Task: estimate the HSE06+BSE result for F₇InLaLu [Amm2, no. 38] (remark: doubtful).
Answer: binding energy E_b of the lowest-energy direct exciton 0.972 eV, lowest bright exciton energy 4.379 eV and RI at 589 nm (incl. excitons) 1.747

Q: What does r2SCAN50 give for ordered In₀.₄Ga₀.₆N [R3m, no. 160]?
A: The calculated lowest direct bandgap is 4.014 eV.
Measurements on In0.4Ga0.6N (alloy, P63mc) find a band gap of 2.05 eV (film, optical transmission).

Q: What does PBEsol give for Ag3Pt4Zn [I4/mmm]?
A: The C33 is 230.2 GPa, the C44 is 72.20 GPa, the ν_H is 0.374, the aggregate compressional wave velocity V_P is 4.090 km/s, the S-wave velocity of the polycrystalline material is 1.835 km/s and the Debye temperature from elastic wave velocities is 248.1 K.

Task: estimate the HSE06 result for AlGeSrZn₂ [I4mm, no. 107] (remark: without LO-TO splitting).
Answer: highest-frequency Γ mode without LO–TO splitting 321 1/cm

Q: What does LAK give for BaTeSe2 [P4mm] (-2% biaxial strain in the (001) plane) (remark: doubtful: the k-points may have missed a band edge, or a crossing of bands)?
A: The density of states within about 0.2 eV of the Fermi energy is 0.006 states/eV per atom.

Q: What does SevenNet-l3i5 (machine-learned potential) give for C₂Hf₃N₂Ti [P-6m2, no. 187] (remark: without LO-TO splitting)?
A: The highest-frequency Γ mode without LO–TO splitting is 682 1/cm.

Q: What does HSE06 give for Cd₆SeTe₅ [Cm, no. 8]?
A: The lattice constant a is 22.68 Å, the lattice parameter b is 4.592 Å, the unit cell dimension c is 7.945 Å, the calculated density is 5.624 g/cm³, the average nearest-neighbor distance ⟨d_NN⟩ is 2.781 Å and the β (conventional cell) is 96.66 °.

Task: estimate the r2SCAN result for Ag₂GeHgSe₃Te [Cm, no. 8] (at 1 GPa) (remark: without LO-TO splitting).
Answer: highest-frequency Γ mode without LO–TO splitting 270 1/cm

Q: What does r2SCAN give for Ag₂SrTe₂ [P-3m1, no. 164]?
A: The calculated density is 6.294 g/cm³, the average nearest-neighbor distance ⟨d_NN⟩ is 2.973 Å, the lattice constant a is 4.697 Å, the unit cell dimension c is 7.715 Å and the average distance from the Te site to its 7 nearest neighbors is 3.073 Å.

Q: What does LDA give for Na3MoO3F3 [R3]?
A: The calculated lowest direct bandgap is 4.380 eV.

Q: What does rMS-RPBEl give for Y4Ir3Pd [P4/mmm]?
A: The calculated band gap E_g is 0.0 eV.

Task: estimate the AM05 result for CdLa₂O₆Si [R-3, no. 148].
Answer: electron effective mass m* 0.65 m_e